Calculated properties

Within rVV10, Hf3TaS2TeSe5 [Pm, monoclinic] is found to have a compression modulus of 34 GPa.
Mg6CuZn [I4/mmm, tetragonal] was studied in PET-MAD-S 1.6 (machine-learned potential), where its compression modulus equals 44 GPa.
Within PET-MAD-S 1.6+D3(BJ) (machine-learned potential), ordered Sc0.2In0.4Al0.2Ga0.2N [Cm, monoclinic] is found to have a compression modulus of 162 GPa.
Within SevenNet-0 (machine-learned potential), Cu3Ga3S2O4 [P-1, triclinic] is found to have a compression modulus of 84 GPa.
CaLaAgSe3 [P2_1/m, monoclinic] was studied in MACE-MPA-0 (machine-learned potential), where its compression modulus equals 43 GPa.
ordered Hf0.75Zr0.25Si2 [Cm, monoclinic] was studied in PET-OMAD-S (machine-learned potential), where its compression modulus equals 131 GPa.
SrSc4Zn5 [P4/mmm, tetragonal] was studied in DFT-PBEsol, where its compression modulus equals 68 GPa.
Within DFT-PBEsol, SrMg2InSn [I4mm, tetragonal] is found to have a compression modulus of 41 GPa.
Within DFT-PBEsol, ordered W0.5Mo0.5SiC2 [P3m1, trigonal] is found to have a compression modulus of 236 GPa.
Within MACE-MPA-0 (machine-learned potential), V5Mo4Rh [P4/mmm, tetragonal] is found to have a compression modulus of 257 GPa.
Within DFT-PBEsol, ordered Cd0.25Hg0.5Zn0.25S [P3m1, trigonal] is found to have a compression modulus of 63 GPa.
Within PET-MAD-S 1.6 (machine-learned potential), Y3Cu3PdGa4 [Imm2] is found to have a compression modulus of 89 GPa.
Mn4RhCo3 [I4/mmm, tetragonal] was studied in DFT-PBEsol, where its compression modulus equals 219 GPa.
Within DFT-PBEsol, ordered In0.6Ga0.4As0.2Sb0.8 [Cm, monoclinic] is found to have a compression modulus of 48 GPa.
In4Al4N2As3P3 [Cm, monoclinic] was studied in PET-MAD-S 1.6 (machine-learned potential), where its compression modulus equals 77 GPa.
TiTa5NiPt [Pmm2, orthorhombic] was studied in DFT-HSE06, where its compression modulus equals 220 GPa.
copper cadmium germanium sulfide [I-42m, tetragonal] was studied in MACE-MPA-0 (machine-learned potential), where its compression modulus equals 65 GPa.
Experimentally, Sn3N4 (Fd-3m) has a bulk modulus of 158 GPa (powder, high-pressure X-ray diffraction in argon). spinel Sn3N4 [Fd-3m] was studied in PET-MAD-S 1.6 (machine-learned potential), where its compression modulus equals 187 GPa.
Within DFT-HSE06, Cu3IrIn8 [Pm-3m, cubic] is found to have a compression modulus of 71 GPa.
Within DFT-r2SCAN, Sc3ZnO [Pm-3m] is found to have a compression modulus of 109 GPa.
Ca4Zn3In [I4/mmm, tetragonal] was studied in DFT-PBEsol, where its compression modulus equals 38 GPa.
Within DFT-PBEsol, ordered Nb2MoSi0.5Ge1.5 [Amm2, orthorhombic] is found to have a compression modulus of 205 GPa.
Within DFT-PBEsol, La2Cu2Ga [Immm, orthorhombic] is found to have a compression modulus of 70 GPa.
Within SevenNet-0 (machine-learned potential), WPd4Au [Pmmm] is found to have a compression modulus of 184 GPa.